Simulation summary

orthorhombic Mn<sub>2</sub>Ca<sub>3</sub>O<sub>7</sub> (#63) by DFT-PBEsol -> net magnetic moment μ 0.50 μB/atom
monoclinic AlFeMnAs (#4) by PET-OMat-S (machine-learned potential) -> volume 13.1 Å³ per atom
tetragonal ZrNbGe<sub>2</sub>O<sub>8</sub> (#115) by MACE-MPA-0 (machine-learned potential) -> volume 10.9 Å³ per atom
hexagonal Cd<sub>2</sub>MgS<sub>3</sub> (#186), (10-10)-plane biaxial strain: +2% by DFT-r2SCAN -> cell parameter along the c axis 20.44 Å, density 3.833 g/cm^3, mean distance to the closest neighbouring atom 2.510 Å, distance from sulfur to the closest atom in its first coordination shell 2.471 Å, distance from sulfur to the furthest atom in its first coordination sphere 2.572 Å, strain perpendicular to the (10-10) plane -2.190 %
hexagonal ordered InSe<sub>0.5</sub>S<sub>0.5</sub> (#187) by PET-OMAD-S+D3(BJ) (machine-learned potential) -> formation energy -0.50 eV per atom
alpha-Ti, [0001] axis strained uniaxially by +2.25% by PET-OMAD-S (machine-learned potential) -> strain energy per atom 3.613 meV per atom, uniaxial stress (tension positive) 2.952 GPa
tetragonal Co<sub>7</sub>Fe (#123), applied [110]–[001] shear of +3.38% by SevenNet-l3i5 (machine-learned potential) -> strain energy per atom 6.537 meV per atom, σ<sub>shear</sub> 5.657 GPa
trigonal InLiS<sub>2</sub> (#156) by HSE03 -> calculated energy gap 1.53 eV; vs lab value: InLiS2 (Pna21): band gap = 3.57 eV (298 K)
cubic TiPbO<sub>3</sub> by r2SCAN+SOC -> G<sub>Hill</sub> 105.8 GPa, polycrystalline Young's modulus (Hill) 269.2 GPa, C11 333.1 GPa, C12 129.3 GPa, C44 108.4 GPa; vs lab value: C11 = 234 GPa (cubic paraelectric, 783 K), C44 = 62 GPa (cubic paraelectric, 783 K); TiPbO3 (P4mm): Young's modulus = 81 GPa (298 K)
monoclinic ordered Hf<sub>1.5</sub>Zr<sub>0.5</sub>N (#9) by SevenNet-l3i5 (machine-learned potential) -> volume 15.8 Å³ per atom
BaSeO3 (P21/m), on the lattice of SrSeO3 by DFT-PBEsol -> elastic-constant Debye temperature T<sub>D</sub> 334.1 K
trigonal Zn<sub>2</sub>CaSb<sub>2</sub> (#164) by PET-MAD-S 1.6 (machine-learned potential) -> volume 25.5 Å³ per atom; vs lab value: volume = 25.50 Å³/atom (diffraction)